Simulation summary

formula	symmetry	theory	volume [A^3/atom]	experiment
theta-Ni2Si	P6_3/mmc, #194	r2SCAN	10.7	volume 10.51 Å³/atom (diffraction)
Cu1 F6 Ta1	P4_2/mcm, #132	r²SCAN+rVV10	12.3	-
Ga1 Li2 Rh1	Fm-3m, #225	r2SCAN	12.5	Ga1 Li2 Rh1 (F-43m): volume 13.72 Å³/atom (diffraction)
Gd2Ti2O7	Fd-3m	r2SCAN	12.0	-
Fe8Al	I4/mmm	r2SCAN	11.9	-
Cd1 F6 K2 Zn1	Fm-3m, #225	r2SCAN	14.9	-
Co3 Fe5	Pn-3m, #224	r2SCAN	11.4	-
rock-salt ThN	Fm-3m	r2SCAN	17.3	volume 17.01 Å³/atom (diffraction)